Calculated properties

With WC, we obtain for trigonal ReSnS2Se2 (No. 156) (at 1.5 GPa) a theoretical E_gap of 0.00 eV.
With PBEsol, we obtain for trigonal CdMgSSe (No. 156) a volumetric mass density of 4.050 g/cm³, a mean NN distance of 2.497 Å, a unit-cell parameter a of 4.173 Å, a c-axis lattice parameter of 6.737 Å and an average nearest-neighbor distance at the 4-coordinate Mg site of 2.526 Å.
With PBEsol, we obtain for hexagonal Sc2InAlO6 (No. 187) an electron band mass of 0.56 m_0.
With optB86b-vdW, we obtain for monoclinic InAlNSb (No. 8) a theoretical E_gap of 0.00 eV.
With PBE, we obtain for CuAu-ordered GaAlN2 (P-4m2) (-1% biaxial strain in the (110) plane) a theoretical E_gap of 2.69 eV.
With r2SCAN+D3(BJ), we obtain for tellurium-I (+1.6% biaxial strain in the (0001) plane) (remark: without LO-TO splitting) a top zone-centre optical mode of 141 cm⁻¹. In experiments on unstrained Te (P3221), the highest zone-centre phonon is 141 cm⁻¹ (Raman at room temperature).
With PBE, we obtain for NaNbO3 (R3m) (remark: doubtful: the cell is unstable against strain in DFT) an E_VRH of 105.2 GPa, a Poisson's ratio νH in the Hill approximation of 0.376, a longitudinal wave speed cL in a polycrystal of 6.715 km s⁻¹, a S-wave velocity of the polycrystalline material of 2.993 km s⁻¹ and a ΘD (elastic) of 430.4 K.
Calculations on rhombohedral copper chromium disulfide (No. 160) (+3% biaxial strain in the (0001) plane) with PBEsol+U yield a magnetic moment of 0.75 μ_B/atom.